Calculated properties

antiferroelectric potassium cyanide was studied in DFT (PBE), where its a equals 4.255 Å, its b equals 6.234 Å and its cell length c equals 5.334 Å. When it is measured, a = 4.187 Å (45 K, time-of-flight neutron powder diffraction, on the paper's own axes).

Within DFT (PBEsol), Pd2ZrSn [Fm-3m] is found to have an a of 6.546 Å. Measurements on it find a = 6.561 Å (cubic MnCu2Al-type full Heusler, 300 K, powder XRD).

Within r2SCAN meta-GGA, PdSe [P42/mbc] is found to have a ΔE_f of -0.39 eV atom⁻¹.

NaSb [P2₁/c] (on the r2SCAN+rVV10 structure) was studied in DD-RSH-CAM with spin-orbit coupling, where its calculated E_gap equals 0.96 eV. In experiments on it, the band gap is 0.82 eV.

lithium fluoride (LiF) was studied in r2SCAN meta-GGA (remark: of the electrons alone, at long wavelengths), where its real part of the refractive index equals 1.41 and its optical birefringence equals 0.000. Experiment gives it a refractive index of 1.394.

cesium germanium iodide (CsGeI₃) [R3m] was studied in MS2, where its average volume per atom equals 42.6 Å³ per atom. Experimentally, CsGeI3 (R3m) has a volume of 42.79 Å³/atom (293 K, diffraction).

dolerophanite (copper oxysulfate) was studied in DFT (PBEsol) (remark: in its own antiferromagnetic order), where its magnetic moment per atom equals 0.00 Bohr magnetons per atom. Experimentally, CuS0.5O2.5 (alloy, C2/m) has a saturation moment per atom of 0.0575 μB (along b, 1.5 K, neutron diffraction).

Within optB88-vdW, boron nitride (BN) [F4̄3m] is found to have a shear modulus of a randomly oriented polycrystal of 382 GPa, a Young's modulus (isotropic average) of 854 GPa, an aggregate Poisson's ratio of 0.117, a C11 of 782 GPa, a C12 of 166 GPa and a C13 of 166 GPa. When BN (F-43m) is measured, the shear modulus is 405 GPa (cubic (c-BN)), the Young's modulus is 900 GPa (cubic), the Poisson's ratio is 0.12 (single crystal, dense-aggregate value from single-crystal elastic constants), the C11 is 820 GPa (cubic (c-BN)) and the C12 is 190 GPa.